First-principles data

- SrGeP2O8 in C2/m, -1% uniaxial strain along [010]: r²SCAN atomic volume 12 Å³ per atom; vs experiment: unstrained SrGeP2O8 (C2/c): volume 12.17 Å³/atom (293 K, diffraction)
- ordered In0.2Al0.8N in R-3m, (0001) biaxial strain, ε = -1.6%: r²SCAN (remark: without LO-TO splitting) top zone-centre optical mode 843 cm⁻¹
- Ba2TaO4 in I4/mmm, pressurized to 4 GPa: OFR2 DOS within ~0.2 eV of EF 0.297 states/eV per atom
- BaAg2Se2 in I4/mmm: PET-OMAD-S (machine-learned potential) (remark: without LO-TO splitting) top zone-centre optical mode 161 cm⁻¹